First-principles data

PbMg3SeTe3 (#156); r2SCAN meta-GGA (remark: without LO-TO splitting); highest optical phonon frequency at Γ 290 1/cm
CuAl3P2Se2 (#115), ε_biax = -1% in the (001) plane; r2SCAN meta-GGA (remark: without LO-TO splitting); highest optical phonon frequency at Γ 463 1/cm
GaAlN2 (P4/nmm), -0.8% biaxial strain in the (001) plane; DFT-LDA; strain energy per atom 1.687 meV/atom; average in-plane normal stress (+ tensile, − compressive) -3.976 GPa
Zr2AgCd (#123); r2SCAN+SOC; DOS near EF (about ±0.2 eV) 1.014 states/eV per atom; average vF 3.995 10⁵ m/s
YScIn2N4 (#8); GGA-PBEsol (remark: without LO-TO splitting); highest optical phonon frequency at Γ 574 1/cm
AlBNAs (#25); HSE06 hybrid DFT; compression modulus 142 GPa
zinc-blende CuO, uniaxial [110] strain of +2.4%; r2SCAN meta-GGA (remark: without LO-TO splitting); highest optical phonon frequency at Γ 322 1/cm [experiment: unstrained CuO (monoclinic tenorite, C2/c): highest zone-centre phonon = 633.5 cm⁻¹ (powder, in situ Raman)]
BaPtCd3 (I4mm), on the lattice of BaPtIn3; r2SCAN meta-GGA; theoretical VBM–CBM gap 0.00 eV
B2 RuAl (Pm-3m), -1.2% uniaxial strain along [001]; rev-vdW-DF2; V/N 13.3 Å³ per atom [experiment: unstrained RuAl (Pm-3m): volume = 13.39 Å³/atom (diffraction)]
Ga2SnTe (#122); PET-OMat-S (machine-learned potential); Voigt–Reuss–Hill shear modulus 19.22 GPa; Young's modulus (Voigt–Reuss–Hill average) 48.82 GPa; c11 52.23 GPa; c12 28.20 GPa; c13 26.03 GPa; c33 53.80 GPa
Mg4Cd2TeSe5 (P1), +2% uniaxial strain along [001], other dimensions held; HSE06 hybrid DFT; theoretical smallest direct gap 2.553 eV
ZrNb3C4 (I4/mmm); GGA-PBEsol; theoretical VBM–CBM gap 0.00 eV
Au10CoNi (#139); GGA-PBEsol (remark: not the ground state; without LO-TO splitting); highest optical phonon frequency at Γ 219 1/cm
Nb2W2CN3 (Pmm2), on the lattice of V2W2CN3; GGA-PBEsol; λ 0.442; mean free path le of conduction electrons at room temperature 6.927 nm
ZnCd2Al2Te6 (#1); GGA-PBEsol; V/N 31.9 Å³ per atom
K2SrCd2S4 (#12); r2SCAN meta-GGA; conduction-band effective mass 0.31 m0
Pb3Sn2HgTe6 (#12); MS2 (remark: doubtful: it includes the strain energy of another functional's geometry); formation energy -0.26 eV/atom
K2CaGeO4 (#82); SevenNet-l3i5 (machine-learned potential); formation energy -2.07 eV/atom
Pd6Ag3AuSn2 (Cm); GGA-PBEsol; formation energy -0.32 eV/atom
PbSiTeO6 (#149); SevenNet-0 (machine-learned potential); lowest optical phonon frequency at Γ (imaginary shown as negative) 75.87 1/cm
Hf2CrIn (#123); HSE06 hybrid DFT; elastic Debye temperature θD 246.2 K
Y3Sc3CuSi2 (P-62m); HSE06 hybrid DFT; theoretical VBM–CBM gap 0.00 eV
Ti2InC (P63/mmc), -2.25% uniaxial strain along [0001]; GGA-PBEsol; V/N 14.5 Å³ per atom
infinite-layer BaCuO2; OFR2; V/N 14.8 Å³ per atom